As measured, unstrained Si3N4 (α, P31c) has a density of 3.2 g/cm³ (300 K). As measured, unstrained Si3N4 (α, hexagonal, P31c) has a = 7.8 Å. PBE gives alpha-trisilicon tetranitride (P31c) (-0.5% (0001) biaxial strain) a unit-cell parameter a of 7.770 angstrom, a unit cell dimension c of 5.676 angstrom, a calculated density of 3.140 g/cm^3, a mean nearest-neighbor separation of 1.736 angstrom, a minimum first-shell distance around N of 1.731 angstrom and a maximum first-shell bond length around nitrogen of 1.759 angstrom.
PBEsol predicts that In3PAsSb (Cm) (-1.2% (100) biaxial strain) has a unit-cell parameter a of 14.49 angstrom, a cell parameter along the b axis of 4.291 angstrom, a unit cell dimension c of 6.068 angstrom, a calculated density of 5.546 g/cm^3, a mean nearest-neighbor separation of 2.593 angstrom and a minimum first-shell distance around Sb of 2.754 angstrom.
PET-OMat-S (machine-learned potential) gives W3Ni2Al4 (C222) (at 5 GPa) an atomic volume of 14.0 Å³ per atom.
PBEsol+SOC predicts that Ti2LaS4I (P4/mmm) has a DOS within ~0.2 eV of EF of 0.571 states/eV per atom.
Measurements on unstrained Zn (P63/mmc) find a volume of 15.21 Å³/atom (diffraction). PBEsol predicts that hcp zinc metal (+2.25% (11-20) biaxial strain) has an atomic volume of 14.6 Å³ per atom.
PET-OMAD-S (machine-learned potential) predicts that CdAg2 (I4/mmm) (+0.75% (001) biaxial strain) has a strain-induced change in total energy of 0.219 meV per atom and an average in-plane stress (tensile positive) of 0.280 GPa.
GLLB-SC gives Al2Ga4P3Sb3 (P-4m2) (uniaxial strain ∥ [110]: +2.4%, transverse dimensions constant) a hole conductivity effective mass (directional harmonic mean) of 0.127 mₑ.
r2SCAN predicts that In4GaAlAs6 (Cm) (at 4 GPa) has an atomic volume of 25.0 Å³ per atom.
mBJ gives SnZrSr2O6 (I4/m) (remark: doubtful) a hole conductivity effective mass (directional harmonic mean) of 2.634 mₑ.
PBE gives WCrO4 (Immm) (+3% shear strain between [001] and [010]) a mean nearest-neighbor separation of 1.957 angstrom, a minimum first-shell distance around O of 1.930 angstrom and a maximum first-shell bond length around oxygen of 2.024 angstrom.
In the lab, Co5Y (P6/mmm) shows a volume of 14.02 Å³/atom (diffraction). MACE-MPA-0 (machine-learned potential) gives CaCu5-type Co5Y an atomic volume of 13.8 Å³ per atom.
vdW-DF-cx predicts that a 2D form of ordered PbS0.5Se0.5 (remark: doubtful) has an electron affinity of 3.13 eV.